## monoclinic BaLa7Mg5Nb3O24 (space group Cm, monoclinic)
HSE06 results
computed band-gap energy: 4.51 eV

## La7OsBr12 (space group R-3)
r2SCAN+rVV10 results
computed band-gap energy: 0.22 eV

## monoclinic LiCaPuF8 (space group C2, monoclinic)
HSE06 results
computed band-gap energy: 3.20 eV

## monoclinic Ba3SrCo4O12 (space group Pm, monoclinic)
HSE06 results
computed band-gap energy: 2.82 eV

## orthorhombic NiRhPtGe (space group Fmmm, orthorhombic)
r²SCAN results
computed band-gap energy: 0.00 eV

## orthorhombic Fe3Co2Pt3 (space group Immm, orthorhombic)
HSE06 results
computed band-gap energy: 0.00 eV

## GeSi3 (space group P-4m2)
HSE06 results
computed band-gap energy: 0.92 eV

## triclinic Li3CoO3 (space group P-1, triclinic)
HSE06 results
computed band-gap energy: 3.34 eV

## Na2Hg(SO4)2 (space group C2/c)
HSE06 results
computed band-gap energy: 4.25 eV

## monoclinic Sr2Rh3Sb2 (space group C2/m, monoclinic)
r²SCAN results
computed band-gap energy: 0.00 eV

## TaNb3Te8 (space group P-6m2)
HSE06 results
computed band-gap energy: 0.00 eV

## trigonal Cs3Cd2GeBr9 (space group P-3m1, trigonal)
HSE06 results
computed band-gap energy: 1.67 eV

## trigonal CoCu (space group P-3m1, trigonal)
HSE06 results
computed band-gap energy: 0.00 eV

## orthorhombic palladium tetrafluoride (space group P212121, orthorhombic)
HSE06 results
computed band-gap energy: 2.77 eV

## 3R-MoSeS (space group R3m)
GW (G0W0@r2SCAN) results
computed band-gap energy: 1.27 eV
experiment: MoSeS (P3m1): optical gap = 1.78 eV (film, 1 layer, 0 K, photoluminescence of the neutral exciton)

## cubic TiV2O4 (space group Fd-3m, cubic)
HSE06 results
computed band-gap energy: 2.07 eV

## monoclinic trizinc bis(orthophosphate) (space group P21/c, monoclinic)
HSE06 results
computed band-gap energy: 5.14 eV

## orthorhombic LiInSbS4 (space group Imma, orthorhombic)
r²SCAN results
computed band-gap energy: 0.00 eV

## hexagonal zinc(II) sulfide
HSE06 results
computed band-gap energy: 3.44 eV
experiment: band gap = 3.91 eV (2H, 2 K, gap at Gamma)

## La3Ir4Al7 (space group C2/m)
r²SCAN results
computed band-gap energy: 0.00 eV

## tetragonal TiNi14Si (space group P4/mmm, tetragonal)
HSE06 results
computed band-gap energy: 0.00 eV

## tetragonal EuIr2Si2 (space group I4/mmm, tetragonal)
r²SCAN results
computed band-gap energy: 0.00 eV
experiment: band gap = 0 eV (a metal, no gap)

## orthorhombic NiRu3P2 (space group Pmc21, orthorhombic)
HSE06 results
computed band-gap energy: 0.00 eV

## hexagonal Nd3Co13B2 (space group P6/mmm, hexagonal)
r²SCAN results
remark: 4f levels left out
computed band-gap energy: 0.00 eV